Task: estimate the DFT-HSE06 result for MnTaTe2 in Cmce.
Answer: calculated band gap 0.00 eV

Q: What does DFT-HSE06 give for tetragonal AuRbBr2Cl in I4/mmm, no. 139?
A: The calculated band gap is 0.59 eV.

Q: What does DFT-HSE06 give for KZn4(BO3)3 in P2/c?
A: The calculated band gap is 4.75 eV.

Task: estimate the DFT-HSE06 result for triclinic C10H9Cl2N3Zn in P-1, no. 2.
Answer: calculated band gap 3.89 eV

Task: estimate the DFT-HSE06 result for triclinic Rb4B9S9 in P-1, no. 2.
Answer: calculated band gap 4.06 eV

Q: What does GW (G₀W₀@HSE06) give for orthorhombic SnFeZnO4 in Imma, no. 74?
A: The calculated band gap is 1.38 eV.

Task: estimate the DFT-HSE06 result for Ba2Ca(PO4)2 in C2/m.
Answer: calculated band gap 5.55 eV

Task: estimate the DFT-r2SCAN result for PdF4 in Fdd2.
Answer: calculated band gap 1.29 eV

Task: estimate the DFT-HSE06 result for GaF3 in R-3c.
Answer: calculated band gap 7.75 eV
When GaF3 (R-3c) is measured, the band gap is 9.6 eV (rhombohedral).

Task: estimate the DFT-HSE06 result for tetragonal BiSr4Te2Br in I4/mmm, no. 139.
Answer: calculated band gap 1.57 eV

Q: What does DFT-HSE06 give for monoclinic RuCs3F6 in C2/m, no. 12?
A: The calculated band gap is 2.76 eV.

Task: estimate the DFT-HSE06 result for BiIn3Te2 in I4/mmm.
Answer: calculated band gap 0.00 eV

Q: What does DFT-HSE06 give for monoclinic BeCeBaSe4 in P21/m, no. 11?
A: The calculated band gap is 0.00 eV.

Task: estimate the DFT-HSE06 result for tetragonal InCd2NaTe4 in I-42m, no. 121.
Answer: calculated band gap 1.76 eV

Task: estimate the r²SCAN+rVV10 result for monoclinic Pu2AgK3S6 in C2/m, no. 12.
Answer: calculated band gap 0.45 eV

Task: estimate the DFT-r2SCAN result for monoclinic Pt2Rh3Nb4 in C2/m, no. 12.
Answer: calculated band gap 0.00 eV

Task: estimate the DFT-r2SCAN result for Zr4Mo3 in P6/mmm.
Answer: calculated band gap 0.00 eV

Q: What does DFT-HSE06 give for triclinic UCu2NaBr8 in P-1, no. 2?
A: The calculated band gap is 1.41 eV.

Task: estimate the DFT-r2SCAN result for La2Rh4Sn3Ge in P-4m2.
Answer: calculated band gap 0.00 eV

Task: estimate the r²SCAN+U result for orthorhombic Fe2AcSr3O8 in Amm2, no. 38.
Answer: calculated band gap 0.42 eV

Q: What does DFT-HSE06 give for vacancy-ordered double perovskite Cs2TeBr6 in Fm-3m?
A: The calculated band gap is 2.51 eV.
When it is measured, the optical gap is 2.2 eV (optical).

Q: What does DFT-HSE06 give for orthorhombic Na2Al2Si3O10·2H2O in Fdd2, no. 43?
A: The calculated band gap is 6.41 eV.

Task: estimate the DFT-HSE06 result for monoclinic SnZnAu6 in C2/m, no. 12.
Answer: calculated band gap 0.00 eV

Task: estimate the DFT-HSE06 result for orthorhombic CoSeS in Pmn21, no. 31.
Answer: calculated band gap 0.00 eV